Task: estimate the r²SCAN result for CsPdTl (space group P4/nmm).
Answer: ρ_calc 7.03 g/cm^3, cohesion energy 2.49 eV atom⁻¹ and electronic density of states at the Fermi level N(EF) 0.231 per eV per atom

Q: What does PBE give for TiNb3WC5 (space group R3m)?
A: The ρ_calc is 8.70 g/cm^3, the energy relative to the most stable decomposition products is 65 meV atom⁻¹, the cohesion energy is 7.87 eV atom⁻¹ and the electronic density of states at the Fermi level N(EF) is 0.37 per eV per atom.

Task: estimate the HSE06 result for GaAlTe3 (space group Pcca).
Answer: calculated band gap 1.90 eV

Q: What does r2SCAN+D3 give for Mg(OH)2 (space group Pmn2_1)?
A: The ρ_calc is 2.57 g/cm^3 and the energy relative to the most stable decomposition products is 54 meV atom⁻¹.
Measurements on Mg(OH)2 (brucite, P-3m1) find a density of 2.39 g/cm³.

Task: estimate the r²SCAN result for cubic Laves phase LaAl2 (space group Fd-3m).
Answer: rigidity modulus 48.4 GPa and Young's modulus 118 GPa

Task: estimate the r2SCAN+U result for La3Ni2O7 (space group I4/mmm).
Answer: volume per atom 12.5 Å³/atom
Experimentally, La3Ni2O7 (Cmcm) has a volume of 12.56 Å³/atom (diffraction).

Task: estimate the r²SCAN result for HfPt2Zn (space group Fm-3m).
Answer: total magnetic moment per atom 0.00 μ_B/atom

Task: estimate the r²SCAN result for K4PbO4 (space group P-42_1c).
Answer: ρ_calc 4.01 g/cm^3, energy relative to the most stable decomposition products 29 meV atom⁻¹ and cohesion energy 3.33 eV atom⁻¹

Q: What does HSE06 give for CsBi2CuS4 (space group P-3m1)?
A: The calculated Eg^dir is 2.56 eV.

Task: estimate the the RPA on formation and cohesion (on PBEsol's orbitals) result for LiCo2Ge4 (space group R-3m).
Answer: cohesive energy in the random-phase approximation 3.65 eV atom⁻¹

Task: estimate the PBEsol+DMFT at 600 K with a fixed double counting, paramagnetic result for GdFe4Ga2Al6 (space group Immm) (double counting: fixed, kelvin: 600).
Answer: Eg (DMFT, paramagnetic) 0.0 eV, DMFT mass enhancement 1/Z 2.8, Sommerfeld constant per formula unit calculated within DMFT 142.8 mJ/(mol K²), largest long-time local moment (z component, paramagnetic DMFT) 1.1 μ_B and largest DMFT instantaneous local moment m_inst along the spin quantisation axis 1.98 μ_B

Task: estimate the r2SCAN+rVV10 result for K2NiO3 (space group Immm).
Answer: formation enthalpy -1.20 eV atom⁻¹

Q: What does r²SCAN give for Ta3ReS6 (space group P6_3/mcm)?
A: The B0 is 136 GPa.

Task: estimate the r²SCAN result for RhVO4 (space group Pnc2).
Answer: ρ_calc 6.01 g/cm^3 and cohesion energy 5.42 eV atom⁻¹

Task: estimate the HSE06 result for ScAlAs2 (space group I-42d).
Answer: volume per atom 25.6 Å³/atom

Task: estimate the HSEsol result for Li4PbSnS4 (space group P3m1).
Answer: formation enthalpy -1.04 eV atom⁻¹

Q: What does HSE06 give for LuWO4Cl (space group P-1)?
A: The calculated band gap is 4.81 eV.

Task: estimate the an independent-particle absorption spectrum (r2SCAN+D4, shifted to HSE06's gap) result for beta-BiI (gap: HSE06, wavelength: 589, thickness: 500).
Answer: calculated absorption onset relative to the band gap 0.07 eV, polarization anisotropy of the absorption onset 0.56 eV, abs. coeff. (589 nm) 9.60 per μm and theoretical maximum solar cell efficiency for a film 500 nm thick 28.6 %

Task: estimate the HSEsol result for Li2CaSiO4 (space group I-42m).
Answer: volume per atom 10.0 Å³/atom
In experiments on it, the volume is 10.33 Å³/atom (diffraction).

Task: estimate the r2SCAN+rVV10 result for Ba2AuN (space group P63/mmc).
Answer: total magnetic moment per atom 0.00 μ_B/atom

Task: estimate the r²SCAN result for Li2GaBO4 (space group I-4).
Answer: volume per atom 8.9 Å³/atom

Q: What does PBEsol+DMFT at 600 K with a fixed double counting, paramagnetic give for Mn2Fe2SiP (space group P-6) (double counting: fixed, kelvin: 600)?
A: The Eg (DMFT, paramagnetic) is 0.0 eV, the largest long-time local moment (z component, paramagnetic DMFT) is 2.7 μ_B and the largest DMFT instantaneous local moment m_inst along the spin quantisation axis is 3.08 μ_B.

Q: What does PBEsol+DMFT at 600 K give for FeF4 (space group P2_1/c) (double counting: following, kelvin: 600)?
A: The minimum of the magnetic-ion character at the VBM and at the CBM (DMFT, 0 if gapless or if the gap is set by a wide band) is 57 %.

Q: What does r2SCAN+U+V give for CsCuF3 (space group I4/mcm) (element: Cu)?
A: The average U value from linear response theory with r²SCAN is 6.37 eV and the average intersite interaction V with the ligands from r2SCAN linear-response theory is 1.43 eV.